[GGA-PBEsol] GaAl₂As₃ (space group P3m1) (remark: doubtful): relative permittivity εr (electronic contribution, averaged over directions) = 11.12, mean long-wavelength refractive index = 3.334
[GGA-PBEsol] cubic STO, -3.6% (110) biaxial strain: relative permittivity εr (electronic contribution, averaged over directions) = 6.342; vs experiment: unstrained SrTiO3 (Pm-3m): electronic permittivity = 5.8 (powder, infrared reflectivity fit)